First-principles data

Task: estimate the PBE+D3(BJ) result for ordered MoS₁.₇₅Se₀.₂₅ in P3m1 (under an applied pressure of 1 GPa).
Answer: effective mass of electrons 0.61 m_0

Task: estimate the r²SCAN result for Ga₃PSb₂ in Imm2 ((010) biaxial strain, ε = -2.4%).
Answer: distance from Ga to its farthest first-shell neighbor 2.643 Å and (010) out-of-plane strain 1.398 %

Task: estimate the HSE result for BiCuBr₂I₂ in P2/m (under an applied pressure of 1.5 GPa).
Answer: calculated smallest direct gap 1.400 eV

Q: What does PBE+U give for FeMn₂Na₆O₆ in C2/c?
A: The magnetic moment per atom is 0.00 μ_B/atom.

Task: estimate the GGA-PBE result for Sc₄N₃F₃ in C2.
Answer: calculated smallest direct gap 2.180 eV

Q: What does GGA-PBEsol give for a 2D sheet of IrO₂ (remark: without LO-TO splitting)?
A: The ω_max(Γ) is 561 cm-1.

Task: estimate the GGA-PBE result for La2PbS4 in I-42d (+3% uniaxial strain along [110], other dimensions held) (remark: doubtful).
Answer: effective mass of electrons 0.56 m_0

Q: What does PET-OMAD-S (machine-learned potential) give for GaAs in P6₃/mmc?
A: The cell volume per atom is 19.0 Å³ per atom.
As measured, GaAs (F-43m) has a volume of 22.59 Å³/atom (diffraction).

Q: What does HSE06@PBE give for ordered Sr₀.₅Ca₀.₅Mo₀.₅W₀.₅O₄ in I4̄?
A: The calculated bandgap energy is 5.50 eV.

Task: estimate the r²SCAN result for beta-quartz GeO2 in P6222 (remark: doubtful: it includes the strain energy of another functional's geometry).
Answer: energy relative to the P41212 phase 73.96 meV atom⁻¹

Q: What does PET-MAD-S 1.6 (machine-learned potential) give for GeHf₂N₄ in P2₁/m?
A: The formation energy from the elements is -1.18 eV per atom.

Task: estimate the r²SCAN result for ordered ZnS₀.₂₅Se₀.₇₅ in P4/mmm.
Answer: cell volume per atom 18.2 Å³ per atom

Task: estimate the HSE06@PBE result for a sheet of GaS.
Answer: calculated smallest direct gap 3.237 eV

Task: estimate the GGA-PBEsol result for IrMg₃ in P6₃/mmc ((0001) biaxial strain, ε = +4.5%).
Answer: electronic density of states near the Fermi level (within about 0.2 eV) 0.384 states/eV per atom, strain energy per atom 41.86 meV atom⁻¹ and ⟨σ∥⟩ (tension positive) 7.364 GPa

Task: estimate the rev-vdW-DF2 result for a 2D sheet of Sb₂Se₂Te.
Answer: minimum optical phonon frequency ω_min at the Γ point (imaginary modes negative) 46.63 cm-1

Task: estimate the GGA-PBEsol result for ReMgS₄ in P2/m (at the lattice parameters of MnReS₄).
Answer: average nearest-neighbor distance ⟨dNN⟩ 2.177 Å and mean Mg-site bond distance (CN = 6) 2.373 Å

Q: What does revPBE give for ordered In₀.₅AlGa₀.₅S₃ in R3 ((112̄0)-plane biaxial strain: +3.6%, cell clamped out of plane)?
A: The effective mass of electrons is 0.13 m_0.

Q: What does PET-MAD-S 1.6 (machine-learned potential) give for VSr₂AlO₆ in P4/mmm?
A: The cell volume per atom is 11.0 Å³ per atom.

Task: estimate the GGA-PBEsol result for TlYRbCsCl₆ in F4̄3m.
Answer: effective mass of electrons 0.70 m_0

Q: What does r²SCAN give for Nb₇ZrN₈ in Cmmm?
A: The cell volume per atom is 10.9 Å³ per atom.

Task: estimate the HSE result for a sheet of Zr2S3Se.
Answer: calculated bandgap energy 1.81 eV

Task: estimate the GGA-PBEsol result for In₂O₃ in P3̄m1.
Answer: crystal density 7.461 g/cm³, average nearest-neighbor distance ⟨dNN⟩ 2.160 Å, unit cell dimension a 3.427 Å, length of lattice vector c 6.075 Å and mean In-site bond distance (CN = 7) 2.305 Å
Experiment gives In2O3 (D5_3, Ia-3) a density of 7.179 g/cm³.

Q: What does GGA-PBE give for Ba2ScNbO6 in Amm2?
A: The crystal density is 5.774 g/cm³, the average nearest-neighbor distance ⟨dNN⟩ is 2.151 Å, the unit cell dimension a is 8.321 Å, the b lattice parameter is 5.916 Å, the length of lattice vector c is 5.942 Å and the mean Nb-site bond distance (CN = 6) is 2.052 Å.

Task: estimate the vdW-DF-cx result for ScCu3Se3 in R-3 (+3% biaxial strain in the (0001) plane).
Answer: cell volume per atom 19.2 Å³ per atom

Q: What does GGA-PBEsol give for Cu₂MgO₃ in Pmmn ((001) biaxial strain, ε = +1.5%)?
A: The electronic density of states near the Fermi level (within about 0.4 eV) is 0.361 states/eV per atom, the strain energy per atom is 3.301 meV atom⁻¹ and the ⟨σ∥⟩ (tension positive) is 3.786 GPa.

Q: What does LDA give for VRuO₄ in P2₁/c ((001) biaxial strain, ε = +2%)?
A: The calculated bandgap energy is 0.00 eV.

Q: What does PET-OMAD-S (machine-learned potential) give for PtZrSi in P4₂22 (uniaxial [100] strain of +1%, laterally clamped)?
A: The strain energy per atom is 0.946 meV atom⁻¹ and the σ (uniaxial, tension positive) is 1.632 GPa.

Task: estimate the GGA-PBEsol result for ZnMg₂O₃ in P3̄m1 ((0001) biaxial strain, ε = -2.4%).
Answer: (0001) out-of-plane strain 1.294 %

Task: estimate the HSE result for a 2D sheet of CrBr₃ (strained +1.5% along both in-plane axes).
Answer: CBM depth below vacuum 4.76 eV

Q: What does GGA-PBE give for BiLiO₃ in R3̄c?
A: The calculated bandgap energy is 0.55 eV.
Measurements on BiLiO3 (Pccn) find an optical gap of 1.63 eV (diffuse reflectance).

Task: estimate the GGA-PBE result for wurtzite InP.
Answer: cell volume per atom 26.4 Å³ per atom
In the lab, InP (F-43m) shows a volume of 25.03 Å³/atom (diffraction).

Q: What does PET-OMAD-S (machine-learned potential) give for rock-salt PbTe (uniaxial [001] strain of +2%, laterally clamped)?
A: The strain energy per atom is 4.209 meV atom⁻¹ and the σ (uniaxial, tension positive) is 1.925 GPa.